According to DFT (r2SCAN), orthorhombic Sr2Cu5Al5 in Amm2 has a volume of 18.3 Å³ per atom.
According to r²SCAN+U+rVV10, NH4Cu4(PO3F)4Cl in P4/nmm has a volume of 11.8 Å³ per atom. Experiment gives NH4Cu4(PO3F)4Cl (P4/nmm) a volume of 11.93 Å³/atom (120 K, diffraction).
According to r²SCAN+rVV10, monoclinic Sc2GeO5 in C2/c has a volume of 12.6 Å³ per atom. When Sc2GeO5 (C2/c) is measured, the volume is 12.69 Å³/atom (diffraction).
At the DFT (r2SCAN) level, monoclinic SrZnAs2O7 in P21/c shows a volume of 13.8 Å³ per atom.
At the r²SCAN+rVV10 level, rock-salt strontium polonide shows a volume of 39.5 Å³ per atom. In experiments on it, the volume is 39.23 Å³/atom (diffraction).
According to DFT (r2SCAN), SrLaMgRuO6 in Pc has a volume of 12.2 Å³ per atom.
According to DFT (r2SCAN), tetragonal tetrapalladium sulfide in P-421c has a volume of 14.9 Å³ per atom.
According to r²SCAN+rVV10, monoclinic MgSnAsP in Cc has a volume of 26.0 Å³ per atom.